DFT results

Cd5HgTe6 [#12] | PET-MAD-S 1.6 (machine-learned potential) | frequency of the lowest Γ-point optical mode (negative values denote imaginary frequencies): -63.03 1/cm
Sr2CaMoO6 [#225] | GGA-PBEsol | frequency of the lowest Γ-point optical mode (negative values denote imaginary frequencies): -184.0 1/cm
SnSi3C2Ge2 [#156] | r²SCAN | frequency of the lowest Γ-point optical mode (negative values denote imaginary frequencies): 65.96 1/cm
cubic Li3Bi [Fm-3m], -2.25% uniaxial strain along [111] | GGA-PBEsol | frequency of the lowest Γ-point optical mode (negative values denote imaginary frequencies): 169.8 1/cm
dicopper oxide (Cu2O) [#224], +4.5% [110] uniaxial strain, lateral dimensions fixed | GGA-PBEsol | frequency of the lowest Γ-point optical mode (negative values denote imaginary frequencies): 66.41 1/cm
α-quartz silicon dioxide [#154], -1% isotropic strain within the (0001) plane | revPBE | frequency of the lowest Γ-point optical mode (negative values denote imaginary frequencies): 117.4 1/cm
GaAlAsSb [#25], -3% isotropic strain within the (001) plane | DFT-LDA | frequency of the lowest Γ-point optical mode (negative values denote imaginary frequencies): 60.46 1/cm
wurtzite lithium chloride, uniaxial strain ∥ [0001]: +1.6% | GGA-PBE | frequency of the lowest Γ-point optical mode (negative values denote imaginary frequencies): 71.70 1/cm | mean high-frequency relative permittivity: 2.451; vs lab value: unstrained LiCl (Fm-3m): electronic permittivity = 2.78
ZnPbPSb [#25] | PET-OMat-S (machine-learned potential) | frequency of the lowest Γ-point optical mode (negative values denote imaginary frequencies): 45.38 1/cm
In2GaAlO4 [#164] | GGA-PBE | frequency of the lowest Γ-point optical mode (negative values denote imaginary frequencies): 42.55 1/cm
BiAuNiSn [#156] | GGA-PBE | frequency of the lowest Γ-point optical mode (negative values denote imaginary frequencies): 71.33 1/cm
rock-salt caesium bromide, -1.5% isotropic strain within the (001) plane | MACE-MPA-0 (machine-learned potential) | frequency of the lowest Γ-point optical mode (negative values denote imaginary frequencies): 68.00 1/cm
Sn2ZrTiO6 [#38] | GGA-PBE | frequency of the lowest Γ-point optical mode (negative values denote imaginary frequencies): -74.76 1/cm | mean high-frequency relative permittivity: 6.107 | polarization-averaged long-wavelength refractive index: 2.471
Cu2BiCl [#160] | MACE-MPA-0 (machine-learned potential) | frequency of the lowest Γ-point optical mode (negative values denote imaginary frequencies): 34.98 1/cm
Li2PbSi [P63/mmc] | MACE-MPA-0 (machine-learned potential) | frequency of the lowest Γ-point optical mode (negative values denote imaginary frequencies): -92.50 1/cm
Zn2SeTe [P3m1], -1.5% biaxial strain in the (11-20) plane, other dimensions held | PET-MAD-S 1.6 (machine-learned potential) | frequency of the lowest Γ-point optical mode (negative values denote imaginary frequencies): 48.20 1/cm
MgIn2H8 [#164] | rev-vdW-DF2 | frequency of the lowest Γ-point optical mode (negative values denote imaginary frequencies): -48.09 1/cm
K2Mg2SbBi [#99] | GGA-PBE | frequency of the lowest Γ-point optical mode (negative values denote imaginary frequencies): 62.65 1/cm
MoWO6 [#123], +0.5% isotropic strain within the (001) plane | DFT-LDA | frequency of the lowest Γ-point optical mode (negative values denote imaginary frequencies): -659.7 1/cm
WMoS2Se2 [#187], biaxially strained by +3.6% in the (0001) plane, cell otherwise fixed | rev-vdW-DF2 | frequency of the lowest Γ-point optical mode (negative values denote imaginary frequencies): 18.79 1/cm
Ga2SeS [#164] | MACE-MPA-0+D3(BJ) (machine-learned potential) | frequency of the lowest Γ-point optical mode (negative values denote imaginary frequencies): 25.45 1/cm
Ti2Ag [#139], fixed Zr2Ag cell | r²SCAN | frequency of the lowest Γ-point optical mode (negative values denote imaginary frequencies): 70.80 1/cm
GaY5N6 [#8] | PET-MAD-S 1.6 (machine-learned potential) | frequency of the lowest Γ-point optical mode (negative values denote imaginary frequencies): 61.76 1/cm
tetragonal WSi2 [I4/mmm], -3.6% biaxial strain in the (001) plane, other dimensions held | PET-MAD-S 1.6 (machine-learned potential) | frequency of the lowest Γ-point optical mode (negative values denote imaginary frequencies): 327.5 1/cm